Simulation summary

DFT-PBEsol gives M'-type LuTaO4 a volume per atom of 12 Å3/atom. When it is measured, the volume is 11.92 Å³/atom (diffraction).
rev-vdW-DF2 gives TlLuHgSe3 (P-1, no. 2) a volume per atom of 28 Å3/atom.
DFT-r2SCAN predicts that RbTaF6 (R-3) has a volume per atom of 16 Å3/atom.
DFT-r2SCAN gives Ce2Co15Al2 (R-3m, no. 166) a volume per atom of 13 Å3/atom.
DFT-PBE gives Cs2AgBiBr6 (Fm-3m, no. 225) a volume per atom of 38 Å3/atom.
DFT-r2SCAN gives LaCeBi (I4/mmm, no. 139) a volume per atom of 33 Å3/atom.
r2SCAN+U predicts that Ba2FeOsO6 (C2/m, no. 12) has a volume per atom of 15 Å3/atom.
vdW-DF3-opt2 gives HoTe3 (Cmcm) a volume per atom of 29 Å3/atom. As measured, it has a volume of 29.07 Å³/atom (300 K, diffraction).
DFT-PBE gives MnF2 (Pa-3, no. 205) a volume per atom of 12 Å3/atom. In the lab, MnF2 (P42/mnm) shows a volume of 13.10 Å³/atom (diffraction).
DFT-PBE predicts that LiIn2AlS5 (P2_1, no. 4) has a volume per atom of 24 Å3/atom.
DFT-r2SCAN predicts that NaMn(CN)3 (R-3, no. 148) has a volume per atom of 14 Å3/atom. Measurements on it find a volume of 15.21 Å³/atom (300 K, diffraction).
DFT-r2SCAN predicts that Rb2Sr4PbBi2 (I4/mmm, no. 139) has a volume per atom of 47 Å3/atom.